Computed values

| Crystal | Symmetry | System | Functional | Remark | Calculated largest energy gap near the Fermi level [eV] | Calculated energy gap between occupied and unoccupied states [eV] | measured |
|---|---|---|---|---|---|---|---|
| zinc-blende AlAs | - | P substituting for As (P_As), 1 out of 16 | HSE06@PBE | - | 2.100 | 2.100 | undoped AlAs (F-43m): band gap 2.16 eV (approximate) |
| zinc-blende MgTe | - | neutral Te monovacancy (V_Te), 32-site supercell | HSE06@PBE | - | 2.368 | 2.368 | undoped MgTe (zincblende, F-43m): band gap 3.4 eV (direct, low temperature) |
| Na3BiO4 | Cmmm | under -0.8% of biaxial strain in the (001) plane (on the ordered crystal's own axes) | r²SCAN+D3(BJ) | - | 1.677 | 1.228 | unstrained Na3BiO4 (monoclinic, P2/c): band gap 2.61 eV (powder) |
| ordered Sn0.2Si0.8C | #156 | - | HSE06@PBE | - | 1.803 | 1.803 | - |
| ordered Mg0.2Zn0.8Te | #8 | - | r²SCAN+D3(BJ) | - | 1.909 | 1.909 | - |
| ordered MoSSe0.5Te0.5 | #156 | - | r²SCAN+D3(BJ) | - | 0.423 | 0.423 | - |
| InAlP2 | I-4m2 | Zn substituting for Al, 1 in 8 | DFT (LDA) | - | 1.152 | 0.000 | Al0.5In0.5P (alloy, F-43m): smallest direct gap 2.61 eV (film, 6e+17 carriers per cm³, p-type cladding layer in laser structure, photoreflectance) |
| zinc-blende AlN | - | - | HSE06@PBE | - | 4.593 | 4.593 | band gap 5.34 eV (zincblende) |
| calcium magnesium fluoride (CaMgF4) | #109 | - | SCAN | - | 7.408 | 7.408 | - |
| RuSe2 | Pnnm | I substituting for Se, 6.25% I | DFT-PBE | doubtful: the moment doesn't fit the electron count, so bands are partly filled on this k-mesh | 0.430 | 0.000 | undoped RuSe2 (Pa-3): band gap 0.9 eV |
| indium aluminum oxide (InAlO3) | #12 | - | DFT-PBE | - | 2.591 | 2.591 | - |
| In4Ga2P3As3 | Cm | neutral Ga-on-In antisite (site 4 of 4), 36-atom cell | DFT-r2SCAN | - | 0.644 | 0.644 | - |